First-principles data

| compound | symmetry | system | theory | cell volume per atom [Å^3/atom] | experiment |
|---|---|---|---|---|---|
| VMnB | No. 69 | - | PET-OMat-S (machine-learned potential) | 9.6 | - |
| fluorite-type Al2Cu | Fm-3m | - | DFT (LDA) | 15.2 | Al2Cu (I4/mcm): volume = 14.96 Å³/atom (diffraction) |
| PtAl3 | P4/mmm | - | PET-OMat-S (machine-learned potential) | 15.6 | - |
| Pd3Nb2Se8 | No. 55 | - | DFT-PBEsol | 22.2 | - |
| AlB3P4 | No. 215 | uniaxially strained by +4.5% along [111] | MACE-MPA-0 (machine-learned potential) | 13.7 | - |
| In2AlAs3 | No. 119 | uniaxially strained by -3% along [110] | DFT-r2SCAN | 26.2 | - |
| Ru2RhNiAl4 | No. 166 | uniaxially strained by -2% along [0001] | PW91 | 13.1 | - |
| CrN | No. 139 | - | DFT-PBE | 8.9 | CrN (Fm-3m): volume = 8.92 Å³/atom (diffraction) |